alpha-quartz SiO2 (P3_221), -2% biaxial strain in the (0001) plane | revPBE (remark: without LO-TO splitting) | top zone-centre optical mode: 1098 cm-1 [experiment: unstrained SiO2 (P3221): highest zone-centre phonon 1157 cm⁻¹ (1.5 K, infrared reflectivity fit)]
ordered Mg0.5Cd0.5S0.5Te0.5 (P3m1), +2% biaxial strain in the (0001) plane | PBE+D3(BJ) (remark: without LO-TO splitting) | top zone-centre optical mode: 351 cm-1
NbSi3CGe3 (R3m) | PET-OMat-S (machine-learned potential) (remark: without LO-TO splitting) | top zone-centre optical mode: 734 cm-1
NaCl | PBE (remark: doubtful; without LO-TO splitting) | top zone-centre optical mode: 162 cm-1 [experiment: NaCl (Fm-3m): highest zone-centre phonon 164 cm⁻¹ (film, far-infrared transmission)]
SnSi5C6 (P3m1) | SevenNet-0 (machine-learned potential) (remark: without LO-TO splitting) | top zone-centre optical mode: 849 cm-1
CoAuNi2Ge4 (Pm) | MACE-MPA-0 (machine-learned potential) (remark: without LO-TO splitting) | top zone-centre optical mode: 252 cm-1
AgAsO3 (R3m) | SevenNet-l3i5 (machine-learned potential) (remark: without LO-TO splitting) | top zone-centre optical mode: 840 cm-1
ordered Ge0.25Si0.75 (P-4m2), -4.5% biaxial strain in the (001) plane | PBE (remark: without LO-TO splitting) | top zone-centre optical mode: 501 cm-1 [experiment: Ge0.25Si0.75 (diamond-type random alloy, Fd-3m): highest zone-centre phonon 502 cm⁻¹ (film, 300 K, Raman scattering)]
ordered LiTa0.5Nb0.5O3 (P4/mmm) | r²SCAN (remark: without LO-TO splitting) | top zone-centre optical mode: 920 cm-1
NaAuClBr (R3m), on the lattice of NaAgClBr | MACE-MPA-0 (machine-learned potential) (remark: without LO-TO splitting) | top zone-centre optical mode: 159 cm-1
WO3 (Pm-3m), -1.2% uniaxial strain along [111] | PBEsol (remark: without LO-TO splitting) | top zone-centre optical mode: 594 cm-1
NiAs2 (C2/c) | PBEsol (remark: without LO-TO splitting) | top zone-centre optical mode: 323 cm-1
B2 MgSc (Pm-3m), on the lattice of MgLu | rev-vdW-DF2 (remark: without LO-TO splitting) | top zone-centre optical mode: 227 cm-1
Al2AsP (P-4m2) | SCAN (remark: without LO-TO splitting) | top zone-centre optical mode: 420 cm-1
Ga4TeSe2S (P3m1) | PET-MAD-S 1.6+D3(BJ) (machine-learned potential) (remark: without LO-TO splitting) | top zone-centre optical mode: 325 cm-1
β-CsCl | LDA (remark: without LO-TO splitting) | top zone-centre optical mode: 118 cm-1 [experiment: CsCl (Pm-3m): highest zone-centre phonon 101 cm⁻¹ (film, far-infrared transmission)]